Computed values

At the DFT (r2SCAN) level, YZr2Rh3 [P4/mmm, #123] shows a min. optical phonon freq. at Γ (imag. as negative) of 57.39 cm-1.

As measured, unstrained Mo (Im-3m) has a volume of 15.59 Å³/atom (diffraction). At the DFT (r2SCAN) level, molybdenum (Mo) (+1.6% (110) biaxial strain) shows a V/N of 15.9 Å³ per atom.

At the DFT (r2SCAN) level, PtPd3 [P-6m2, #187] shows a phonon-induced electrical resistivity parallel to the basal plane at 300 K of 15.53 micro-ohm cm, a c-axis resistivity due to electron-phonon scattering at 300 K of 33.96 micro-ohm cm, a λ of 0.564 and a conduction-electron mean free path at 300 K of 4.028 nm.

At the PET-OMAD-S (machine-learned potential) level, CaMgGe [F-43m] shows a compression modulus of 46 GPa.

At the DFT (r2SCAN) level, Hf2CrMn3 [R-3m] (remark: doubtful; without LO-TO splitting) shows a highest optical phonon frequency at Γ of 342 cm-1.

At the r²SCAN+SOC level, HfPt2 [I4/mmm] shows a V/N of 17.1 Å³ per atom.

At the LC-ωPBE level, ZnTiIrGa [F-43m, #216] (in the MgTiIrGa lattice) shows a computed energy gap of 4.49 eV.

According to DFT (r2SCAN), CaCdGe [P4/nmm, #129] has a volumetric mass density of 5.257 g/cm³, an average nearest-neighbor distance of 2.925 Å, a lattice constant a of 4.398 Å, a unit-cell parameter c of 7.352 Å and a mean distance between the cadmium site and the 12 closest atoms of 3.089 Å.